First-principles data

| Formula | Space group | Case | expt. | Functional | Cell volume per atom [A^3/atom] |
|---|---|---|---|---|---|
| Cd4S2SeTe | P3m1, No. 156 | - | - | GGA-PBEsol | 28 |
| NbTaC2 | P4/mmm, No. 123 | - | - | PET-OMAD-S (machine-learned potential) | 11 |
| Pd2SeTe | P-6m2, No. 187 | - | - | PET-OMAD-S (machine-learned potential) | 20 |
| Ga2NP | P-4m2, No. 115 | - | - | PET-OMat-S (machine-learned potential) | 16 |
| CsCl-type InRh | - | - | volume = 16.32 Å³/atom (diffraction) | GGA-PBE | 17 |
| HfTiO4 | P-4m2 | - | - | LDA | 10 |
| AlNbCSi | R3m, No. 160 | - | - | optB88-vdW | 14 |
| SiO2 | Pna21, No. 33 | - | SiO2 (P3221): volume = 12.54 Å³/atom (diffraction) | PBE+D3(BJ) | 14 |
| BaTiO3 | C2221 | +1% uniaxial strain along [001] | unstrained BaTiO3 (R3m): volume = 12.84 Å³/atom (diffraction) | GGA-PBE | 14 |
| L12 SnPt3 | Pm-3m, No. 221 | - | volume = 16.00 Å³/atom (diffraction) | GGA-PBEsol | 16 |
| Mg2SSe | P-4m2, No. 115 | -0.8% uniaxial strain parallel to [001] | - | PBE+D3(BJ) | 24 |
| Ta3Mo | P4/mmm, No. 123 | biaxially strained by -2.25% in the (001) plane | - | PET-OMAD-S (machine-learned potential) | 17 |
| In6PAs2Sb3 | Cm, No. 8 | biaxially strained by +1% in the (100) plane | - | r²SCAN | 27 |
| In2GaAlP4 | P-42m, No. 111 | - | - | GGA-PBE | 23 |
| Ti3Co2Al2 | C2/m, No. 12 | biaxially strained by -1.5% in the (001) plane | - | MACE-MPA-0 (machine-learned potential) | 14 |
| Sn4SSe2Te | Pmm2, No. 25 | - | - | LDA | 27 |